zinc telluride was studied in GGA-PBEsol, where its volume equals 27.9 Å³ per atom. Experimentally, ZnTe (F-43m) has a volume of 28.22 Å³/atom (diffraction).

TiW2 (space group Fd-3m) was studied in r²SCAN, where its volume equals 17.2 Å³ per atom.

Within HSE, ordered Cs0.75Rb0.25CN (space group Fmm2) is found to have a volume of 30.6 Å³ per atom.

Within r²SCAN, HfTa2C3 (space group Immm) is found to have a volume of 11.5 Å³ per atom.